DFT results

Crystal & Symmetry & Method & Remark & Result & expt. \\
\hline
KClF4 & I4/mcm & PET-MAD-S 1.6 (machine-learned potential) & - & modulus of rigidity (Hill average) 8.56 GPa; isotropic Young's modulus in the Voigt–Reuss–Hill (VRH) scheme 22.77 GPa; C11 29.88 GPa; C12 14.67 GPa; C13 20.35 GPa; C33 33.32 GPa & - \\
AlAs₆BGa₄ & Cm & MACE-MPA-0 (machine-learned potential) & - & modulus of rigidity (Hill average) 33.23 GPa; isotropic Young's modulus in the Voigt–Reuss–Hill (VRH) scheme 85.95 GPa & - \\
monoclinic InSe & - & PET-MAD-S 1.6+D3(BJ) (machine-learned potential) & - & modulus of rigidity (Hill average) 16.32 GPa; isotropic Young's modulus in the Voigt–Reuss–Hill (VRH) scheme 41.26 GPa; Poisson's ratio from the Hill-averaged bulk and shear moduli 0.264 & - \\
MgSnSi2O7 & C2 & PBE & - & modulus of rigidity (Hill average) 67.34 GPa; isotropic Young's modulus in the Voigt–Reuss–Hill (VRH) scheme 175.3 GPa & - \\
Au₆PdPt & P4/mmm & EAM (force field) & - & modulus of rigidity (Hill average) 32.39 GPa; isotropic Young's modulus in the Voigt–Reuss–Hill (VRH) scheme 91.53 GPa; C11 199.1 GPa; C12 163.3 GPa; C13 162.9 GPa; C33 198.5 GPa & - \\
HfSiC2 & P3m1 & PET-MAD-S 1.6 (machine-learned potential) & - & modulus of rigidity (Hill average) 82.42 GPa; isotropic Young's modulus in the Voigt–Reuss–Hill (VRH) scheme 212.6 GPa; C11 306.4 GPa; C12 91.36 GPa; C13 88.13 GPa; C33 376.2 GPa & - \\
InMg₂Sr & P4/mmm & PET-MAD-S 1.6 (machine-learned potential) & doubtful: it relaxed to a cell whose proportions differ from the given one's by over 8% & modulus of rigidity (Hill average) 15.19 GPa; isotropic Young's modulus in the Voigt–Reuss–Hill (VRH) scheme 39.03 GPa; C11 42.66 GPa; C12 19.21 GPa; C13 26.38 GPa; C33 44.31 GPa & - \\
CrCuO₄Sr₂ & P4/mmm & PET-OMat-S (machine-learned potential) & not the ground state & modulus of rigidity (Hill average) 65.56 GPa; isotropic Young's modulus in the Voigt–Reuss–Hill (VRH) scheme 162.7 GPa; C11 243.8 GPa; C12 104.7 GPa; C13 35.34 GPa; C33 153.7 GPa & - \\
CrNTi & P3m1 & PET-OMat-S (machine-learned potential) & - & modulus of rigidity (Hill average) 88.08 GPa; isotropic Young's modulus in the Voigt–Reuss–Hill (VRH) scheme 229.4 GPa; C11 386.5 GPa; C12 83.27 GPa; C13 107.2 GPa; C33 370.9 GPa & - \\
CHf₅N₄ & I4/m & MACE-MPA-0 (machine-learned potential) & - & modulus of rigidity (Hill average) 163.2 GPa; isotropic Young's modulus in the Voigt–Reuss–Hill (VRH) scheme 412.8 GPa; C11 523.7 GPa; C12 175.1 GPa; C13 167.7 GPa; C33 564.9 GPa & - \\
alpha-Ti & P63/mmc & spline MEAM (force field) & - & modulus of rigidity (Hill average) 47.98 GPa; isotropic Young's modulus in the Voigt–Reuss–Hill (VRH) scheme 126.1 GPa; C11 175.6 GPa; C12 97.04 GPa; C13 74.28 GPa; C33 176.1 GPa & shear modulus = 45 GPa (polycrystal, 298 K, commercial purity, grade 1, typical, torsion), Young's modulus = 117 GPa (hcp), C11 = 160 GPa (experimental value quoted from Landolt-Börnstein), C12 = 92 GPa (α, hexagonal close-packed, single crystal, 298 K, adiabatic), C13 = 69 GPa (hcp alpha, single crystal, ultrasonic), C33 = 180 GPa (hexagonal, single crystal) \\
hexagonal CdS & - & AM05 & - & modulus of rigidity (Hill average) 16.77 GPa; isotropic Young's modulus in the Voigt–Reuss–Hill (VRH) scheme 45.78 GPa; C11 81.36 GPa; C12 48.32 GPa; C13 40.45 GPa & shear modulus = 15 GPa (hexagonal, 293 K, polycrystal average from single-crystal data), Young's modulus = 42 GPa (hexagonal, polycrystal, 293 K), C11 = 85.8 GPa, C12 = 52.1 GPa (hexagonal (6mm), single crystal), C13 = 51 GPa \\